In the lab, unstrained ZrPtGe (Pnma) shows a volume of 16.91 Å³/atom (295 K, diffraction). DFT-PBE predicts that cubic ZrPtGe [F-43m] (biaxially strained by -2% in the (111) plane) has a volume of 19.4 Å³ per atom.